PET-OMAD-S (machine-learned potential) run on ordered PbSn₀.₅Ge₀.₅ (P4̄m2, No. 115), -1% uniaxial strain parallel to [110] finished: V/N = 34.7 Å³ per atom
GFN1-xTB (tight binding) run on ordered In₀.₅Ga₁.₅O₃ (Cm, No. 8) finished: V/N = 12.5 Å³ per atom
PET-OMAD-S (machine-learned potential) run on cubic BaTiO3 (Pm-3m), -0.5% uniaxial strain along [110] finished: V/N = 12.5 Å³ per atom; vs lab value: unstrained BaTiO3 (Pm-3m): volume = 12.89 Å³/atom (diffraction)
PBEsol run on PbCdSeTe (R3m), at 4.5 GPa finished: V/N = 25.6 Å³ per atom
PBEsol run on GeSi₂N₄ (P2₁/m, No. 11), under biaxial strain of -1.5% in the (001) plane finished: V/N = 10.9 Å³ per atom
optB88-vdW run on ReWTe4 (P-6m2) finished: V/N = 27.1 Å³ per atom
MACE-MPA-0 (machine-learned potential) run on TiNi4Al (F-43m) finished: V/N = 12.3 Å³ per atom
PBE+SOC run on diamond-cubic Ge finished: V/N = 24.6 Å³ per atom; vs lab value: volume = 22.63 Å³/atom (298 K, diffraction)
r²SCAN run on Pd (Fm3̄m, No. 225), at a pressure of 5 GPa finished: V/N = 14.6 Å³ per atom; vs lab value: Pd (Fm-3m) at ambient pressure: volume = 14.71 Å³/atom (diffraction)
PET-OMat-S (machine-learned potential) run on SrSnS3 (Amm2), at 4.5 GPa finished: V/N = 23.7 Å³ per atom
MACE-MPA-0 (machine-learned potential) run on Pb₂ZrTiO₆ (Amm2, No. 38), under biaxial strain of +1.5% in the (001) plane finished: V/N = 14.6 Å³ per atom
PET-OMAD-S+D3(BJ) (machine-learned potential) run on CsSrCl3 (Cm), +0.75% uniaxial strain along [100] finished: V/N = 34.1 Å³ per atom